DFT results

Pb₂FeNbO₆ in Pmm2
functional: r²SCAN
magnetic moment per atom: 0.50 μB/atom

CdF₂, nanosheet
functional: PBEsol
E_vac − E_VBM: 8.69 eV

V3In2N in P4132
functional: PBE
remark: doubtful: it includes the strain energy of another functional's geometry
formation energy: -0.08 eV/atom

ZrSiC₂ in R3m, +1.6% uniaxial strain along [0001]
functional: PBEsol
volume: 13.3 Å3/atom

Ga4Se3Te3 in Pm
functional: r²SCAN
remark: doubtful: it includes the strain energy of another functional's geometry
formation energy: -0.44 eV/atom

WMoN₂ in P3̄m1
functional: LAK
remark: doubtful: it includes the strain energy of another functional's geometry
formation energy: -0.25 eV/atom

Zr2N2ClBr in Pmm2, +1.6% biaxial strain in the (001) plane
functional: PBE+D3(BJ)
volume: 20.8 Å3/atom

SnGe₂SiO₈ in Immm
functional: rigid-ion Morse (force field)
bulk modulus: 259 GPa

IrNi₃Si₄ in Cc
functional: r²SCAN
minimum first-shell distance around Ir: 2.343 Å
maximum first-shell bond length around iridium: 2.452 Å

TaNbCN in R3m, +6.75% shear strain between [1-100] and [0001]
functional: r²SCAN
electronic density of states near the Fermi level (within about 0.2 eV): 0.275 states/eV per atom
mean magnitude of the group velocity on the Fermi surface: 7.930 10⁵ m/s
total energy per atom referenced to zero strain: 30.48 meV/atom
shear stress τ: 13.23 GPa

Ni, -0.8% uniaxial strain along [001]
functional: SCAN
magnetic moment per atom: 0.74 μB/atom
measured: unstrained Ni (Fm-3m): saturation moment per atom 0.616 μB (extrapolated to 0 K)

WMoS₂Se₂ in P6̄m2, +1.5% uniaxial strain along [1-100], other dimensions held
functional: GFN1-xTB (tight binding)
computed bandgap: 1.22 eV
measured: WMoS2Se2 (alloy, P63/mmc): optical gap 1.74 eV (nanostructure, UV-Vis absorbance)

W2TiRuO8 in P2/m, +1% biaxial strain in the (001) plane
functional: PBE
maximum first-shell bond length around ruthenium: 2.062 Å
out-of-plane strain normal to (001): -1.217 %

InScNAs in P3m1
functional: GW (G0W0 from PBE)
computed bandgap: 0.68 eV

MnNiF₄ in Cmmm
functional: PET-OMat-S (machine-learned potential)
bulk modulus: 94 GPa

Ga₂AlP₃ in P3m1, +3.6% shear strain between [11-20] and [1-100]
functional: GFN1-xTB (tight binding)
total energy per atom referenced to zero strain: 3.693 meV/atom
shear stress τ: 1.502 GPa

Ta4GeC3 in P-43m
functional: PET-OMat-S (machine-learned potential)
formation energy: 0.11 eV/atom

Ga₂InBN₄ in Pm
functional: SevenNet-l3i5 (machine-learned potential)
formation energy: -0.24 eV/atom

CoAl₂O₄ in Fd3̄m, +2.4% biaxial strain in the (001) plane
functional: HSE06
computed smallest valence-to-conduction band gap at the same k-point: 5.171 eV
largest on-site spin moment: 2.511 μ_B
measured: CoAl2O4 (Fd-3m): band gap 3.9 eV (powder, nanostructure, diffuse reflectance); unstrained CoAl2O4 (spinel, Fd-3m): ordered moment 2.4 μB (powder, for Co, 1.6 K, zero-field 59Co NMR with measured hyperfine coupling)

TiMoSi₂ in Pmn2₁, +4.5% shear strain between [001] and [100]
functional: PBEsol
nearest-neighbor distance averaged over all atoms: 2.480 Å
minimum first-shell distance around Ti: 2.536 Å
maximum first-shell bond length around titanium: 2.662 Å

TaVP₂ in Imm2
functional: rVV10
remark: doubtful
electronic density of states near the Fermi level (within about 0.2 eV): 0.241 states/eV per atom

ZrMo₅N₆ in C2/m, +3% biaxial strain in the (010) plane
functional: rev-vdW-DF2
electronic density of states near the Fermi level (within about 0.4 eV): 0.438 states/eV per atom

rhombohedral Sb in R3̄m, -2.4% biaxial strain in the (0001) plane
functional: r²SCAN
total energy per atom referenced to zero strain: 10.54 meV/atom
average in-plane normal stress (+ tensile, − compressive): -1.994 GPa

GeSi11 in Pmm2
functional: optB88-vdW
bulk modulus: 86 GPa

Ti₄Mn₂Ag₃O₁₃ in C2/m
functional: PBE+U
magnetic moment per atom: 0.32 μB/atom

norsethite BaMgC₂O₆ in R3̄m, +2.25% biaxial strain in the (10-10) plane, other dimensions held
functional: RPBE
computed bandgap: 4.18 eV

cubic SrHfO₃ in Pm3̄m, +1.6% uniaxial strain along [110], other dimensions held
functional: PBE
remark: without LO-TO splitting
highest-frequency Γ mode without LO–TO splitting: 560 1/cm

CaBe2Ge2-type ThNi₂P₂
functional: r2SCAN+rVV10
electronic density of states near the Fermi level (within about 0.2 eV): 0.418 states/eV per atom

MoSeTe, nanosheet, +1.5% uniaxial strain in its plane, at right angles to a shortest lattice vector
functional: Stillinger-Weber (force field)
lowest Γ-point phonon frequency excluding acoustic modes (imaginary reported as negative): 136.3 1/cm

AlTaO₄ in I4̄m2
functional: GW (G0W0 from PBE)
computed smallest valence-to-conduction band gap at the same k-point: 4.157 eV

WMoSe₄ in P6̄m2, +1.6% biaxial strain in the (0001) plane
functional: GW (G0W0 from LDA)
computed bandgap: 1.20 eV
measured: Mo0.5W0.5Se2 (monolayer, P63/mmc): optical gap 1.57 eV (monolayer, 300 K, photoluminescence)

MgZnO2 in P3m1, +2% biaxial strain in the (11-20) plane
functional: MACE-MPA-0 (machine-learned potential)
lowest Γ-point phonon frequency excluding acoustic modes (imaginary reported as negative): 124.4 1/cm